First-principles data

Compound & Symmetry & Case & Method & Remark & Result & expt. \\
\hline
Ge$_2$Bi$_2$S$_2$Te$_3$ & R3m, No. 160 & neutral Te vacancy (next to 6 Bi), 36-atom supercell & r2SCAN & - & net spin moment of the cell 0.069 μB; largest spin moment on one atom 0.024 μB & - \\
In$_2$Al$_2$PSb$_3$(010) & Cm, No. 8 & 4.4-Å-thick slab & HSEsol & - & electron affinity 3.51 eV & - \\
Nb$_4$Sn$_3$ & I4/mmm, No. 139 & - & LDA & - & calculated band gap 0.00 eV & - \\
Ti$_5$Ge$_3$ & P6$_3$/mcm, No. 193 & vanadium-for-Ge substitution, sublattice concentration 1/12 & r2SCAN & - & lattice constant a 7.548 Å; lattice constant c 5.207 Å; mean distance from the doped site to its 11 nearest neighbours 2.707 Å; change in volume per atom 0.223 % & - \\
orthorhombic tungsten diphosphide(100) & - & 6.3-Å-thick slab & HISS & doubtful & calculated band gap 0.22 eV & bulk WP2 (Cmc21): band gap = 0 eV (a metal, no gap) \\
Ag$_2$AsS$_3$(010) & Imm2, No. 44 & 17.1-Å-thick slab & r2SCAN & - & density of states within about 0.2 eV of the Fermi level 0.345 states/eV per atom & - \\
HfZrMoN$_3$ & P6$_3$mc, No. 186 & Sn-for-Mo substitution, sublattice concentration 1/8 & r2SCAN & - & substitution energy 2.89 eV & - \\
NiRhAl4 & P4/mmm & - & PBEsol & - & density of states within about 0.4 eV of the Fermi level 0.458 states/eV per atom; shear modulus (Hill average) 46.14 GPa; Young's modulus (Hill average) 123.4 GPa; energy of mixing from RhAl2 and NiAl2 in the Fm-3m structure 5.915 meV/atom; Poisson's ratio (Hill average) 0.337; longitudinal speed of sound in a polycrystal 6.277 km/s & - \\
Ag2In & Pnma & neutral In-on-Ag antisite (site 1 of 2), 24-atom cell & HSE12s & - & density of states within about 0.4 eV of the Fermi level 0.267 states/eV per atom & - \\
ordered Hf$_{0.5}$Zr$_{0.5}$Au & P4mm, No. 99 & neutral Au vacancy (next to 8 Au, 2 Hf and 4 Zr), 32-atom supercell & r2SCAN & - & mean outward shift of the defect site's first shell of neighbours -0.028 Å; largest shift of a host atom 0.053 Å & - \\
Cd$_3$In$_2$GeO$_8$ & P1, No. 1 & Sb-for-Cd substitution (site 1 of 3), sublattice concentration 1/6 & HSE06 & - & calculated widest gap near the Fermi level 1.533 eV; calculated gap between filled and empty levels 0.000 eV & - \\
Ta$_2$NiGe & P2$_1$/m, No. 11 & - & HSE06 & doubtful: it includes the strain energy of another functional's geometry & formation energy -0.37 eV per atom & - \\
CoNi$_4$Cu & P4/mmm, No. 123 & - & PBEsol+DMFT & - & largest lasting moment of a d shell in the paramagnet 1.066 μB; largest instantaneous moment of a d shell 1.678 μB; mass enhancement of the quasiparticles 2.348 & - \\
Ti$_3$FeIr$_2$(110) & P4/mmm, No. 123 & 6.2-Å-thick slab & r2SCAN+rVV10 & - & density of states within about 0.2 eV of the Fermi level 0.699 states/eV per atom; spin polarisation near the Fermi level -28.37 %; largest spin moment on one atom 2.955 μB & - \\
LaYGa$_2$ & P4/mmm, No. 123 & neutral La vacancy, pure-element reservoirs, 32-atom supercell & HSE06 & doubtful: it includes the strain energy of another functional's geometry & formation energy 1.98 eV & - \\
MgCdZn$_2$O$_4$ & I-4m2, No. 119 & - & r2SCAN & - & formation energy -1.75 eV per atom & - \\
imiterite (Ag2HgS2) & P21/c & (010) surface, 7.9 Å film & HSE06 & - & calculated band gap 1.66 eV & - \\
HfPdGe & P31m, No. 157 & Ga-for-Ge substitution (next to 6 Hf and 3 Pd), sublattice concentration 1/9 & PBEsol & - & density of states within about 0.4 eV of the Fermi level 0.469 states/eV per atom & - \\
BaNi$_2$P$_2$O$_8$ & R-3, No. 148 & - & r2SCAN & - & formation energy -2.40 eV per atom & - \\
CaPtAl2 & R3m & (11-20) surface, 6.5 Å film & r2SCAN & - & density of states within about 0.2 eV of the Fermi level 0.573 states/eV per atom & - \\
Co2NiAg & I4/mmm & - & r2SCAN & - & formation energy 0.32 eV per atom & - \\
Si5CGe4 & Cm & In substituting for Si (site 4 of 5), 1 in 20 & GFN1-xTB (tight binding) & - & density of states within about 0.4 eV of the Fermi level 0.172 states/eV per atom & - \\
Co$_3$PdNi$_4$ & Pm, No. 6 & Al-for-Co substitution (next to 6 Co, 5 Ni and 1 Pd), sublattice concentration 1/12 & HISS & doubtful: the cells may be in different spin or electronic states, so their differences needn't come from the stated change & density of states within about 0.4 eV of the Fermi level 0.227 states/eV per atom; spin polarisation near the Fermi level -6.75 %; net spin moment of the cell 35.84 μB; largest spin moment on one atom 2.254 μB & - \\
Zr4V2C3N3 & P3m1 & - & LAK & - & density of states within about 0.4 eV of the Fermi level 0.383 states/eV per atom; spin polarisation near the Fermi level 20.27 %; largest spin moment on one atom 1.813 μB & - \\